First-principles data

When Rb2SiF2Cl4 (space group C2/m) is calculated with BEEF-vdW, the calculated minimum direct energy gap is 4.213 eV.

When SrB₂SiS₆ (space group P1, triclinic) is calculated with vdW-DF3-opt1, the calculated minimum direct energy gap is 2.622 eV.

When rock-salt PbTe (space group Fm-3m) (+2.25% uniaxial strain along [110]) is calculated with HSE06, the calculated minimum direct energy gap is 1.192 eV. Measurements on unstrained PbTe (rocksalt, Fm-3m) find a smallest direct gap of 0.32 eV (300 K, direct).

When AlN (space group P4₂/mnm, tetragonal) (+3% axial strain in the [110] direction) is calculated with HSE06, the calculated minimum direct energy gap is 5.119 eV. As measured, AlN (F-43m) has a smallest direct gap of 5.93 eV (film, spectroscopic ellipsometry).